With DFT (r2SCAN), we obtain for MgSnO3 (magnesium metastannate) [Cmcm] an E_f of -2.16 eV per atom.
With DFT (r2SCAN), we obtain for Ta2NiRh [Pmm2] (1 + 1 superlattice) an E_f of -0.28 eV per atom.
Calculations on the V-Zn-Al compound VZnAl2 [I-4m2] with PET-OMAD-S (machine-learned potential) yield an E_f of -0.17 eV per atom.
With SOGGA, we obtain for the Cr-Mn-In compound Cr2Mn3In [P4/mmm] an E_f of 0.09 eV per atom.
With rVV10, we obtain for a sheet of PbSnSe2 an E_f of -0.26 eV per atom.
With DFT (PBEsol), we obtain for the chromium molybdenum phosphide CrMoP2 [P-6m2] (m/n superlattice, m = 4, n = 4) an E_f of -0.64 eV per atom.
Calculations on the strontium silver bismuth selenide SrAgBiSe3 [P2_1/m] with vdW-DF3-opt1 (remark: doubtful: it includes the strain energy of another functional's geometry) yield an E_f of -0.88 eV per atom.
Calculations on MnSnNi6 [P4/mmm] (2 + 2 superlattice) with MS-PBEl (remark: doubtful: it includes the strain energy of another functional's geometry) yield an E_f of -0.18 eV per atom.
With OFR2, we obtain for the magnesium hafnium niobium carbide MgHfNbC [P2/m] (m/n superlattice, m = 1, n = 1) an E_f of -0.45 eV per atom.
Calculations on Ba2SrMgSe4 [P2/m] with hybrid DFT (HSE06) yield an E_f of -1.97 eV per atom.
Calculations on the strontium copper oxide SrCu2O2 [I4_1/amd] with rSCAN (remark: doubtful: it includes the strain energy of another functional's geometry) yield an E_f of -1.54 eV per atom.
With DFT (PBEsol), we obtain for the zirconium tantalum niobium nitride ZrTaNbN [P2_1/m] (m/n superlattice, m = 2, n = 2) an E_f of -0.95 eV per atom.
With TM, we obtain for the La-Ag-Al compound LaAg2Al2 [I4/mmm] an E_f of -0.31 eV per atom.
Calculations on the W-Pt-Al compound WPtAl [P4/nmm] with DFT (PBEsol) yield an E_f of -0.34 eV per atom.
With optB88-vdW, we obtain for K6OSeS [P3m1] (m/n superlattice, m = 1, n = 1) (remark: doubtful: it includes the strain energy of another functional's geometry) an E_f of -1.37 eV per atom.
With WC, we obtain for the Pd-Ag-Ga compound Pd2AgGa [P4/mmm] (remark: doubtful: it includes the strain energy of another functional's geometry) an E_f of -0.44 eV per atom.
With optB88-vdW, we obtain for Sc4SbAsS2 [R-3m] (m/n superlattice, m = 1, n = 1) (remark: doubtful: it includes the strain energy of another functional's geometry) an E_f of -1.65 eV per atom.
Calculations on the rhenium tungsten telluride ReWTe4 [P-6m2] (m/n superlattice, m = 1, n = 1) with DFT (r2SCAN) (remark: doubtful: it includes the strain energy of another functional's geometry) yield an E_f of 0.02 eV per atom.
With hybrid DFT (HSE06), we obtain for MoO3 (molybdenum trioxide) [P6_3] an E_f of -1.85 eV per atom. Experimentally, MoO3 (Pnma) has a formation enthalpy of -744.5 kJ/mol, or -1.929 eV/atom (powder, combustion calorimetry).
Calculations on the lutetium silver telluride LuAgTe2 [P-3m1] with PET-OMat-S (machine-learned potential) yield an E_f of -0.85 eV per atom.
With MACE-MPA-0 (machine-learned potential), we obtain for Fe3Al [Pm-3n] an E_f of -0.17 eV per atom. Measurements on Fe3Al (Fm-3m) find a formation enthalpy of -78 kJ/mol (assessed experimental data).
With hybrid DFT (HSE06), we obtain for the Mg-Zr-Co-Ni compound MgZrCo2Ni2 [P-4m2] (m/n superlattice, m = 2, n = 2) (remark: doubtful: it includes the strain energy of another functional's geometry) an E_f of -0.24 eV per atom.
Calculations on InAlNSb [P-4m2] with DFT (PBEsol) yield an E_f of -0.14 eV per atom.
With PET-OMAD-S (machine-learned potential), we obtain for Ru3AsP [P3m1] (m/n superlattice, m = 1, n = 1) an E_f of -0.27 eV per atom.
Calculations on the strontium platinum germanide SrPt2Ge [R-3m] with DFT (r2SCAN) yield an E_f of -0.78 eV per atom.
Calculations on cubic BaNbO3 with RPA@r²SCAN yield an E_f of -3.06 eV per atom.
With DFT (r2SCAN), we obtain for the Sc-Os-Co compound Sc2Os3Co [R-3m] an E_f of -0.40 eV per atom.
Calculations on MgSiAsP [P-4] (m/n superlattice, m = 2, n = 2) with DFT (r2SCAN) yield an E_f of -0.47 eV per atom.
Calculations on Zn4SSeTe2 [I-4] with DFT (r2SCAN) yield an E_f of -0.71 eV per atom.
Calculations on Ti2ON [P4/mmm] with DFT (LDA) (remark: doubtful: it includes the strain energy of another functional's geometry) yield an E_f of -2.49 eV per atom.
Calculations on the Nb-Mo compound NbMo2 [P-3m1] with OFR2 (remark: doubtful: it includes the strain energy of another functional's geometry) yield an E_f of -0.09 eV per atom.
Calculations on the Co-Pt-Cu compound Co2PtCu3 [Amm2] with SevenNet-0 (machine-learned potential) yield an E_f of 0.06 eV per atom.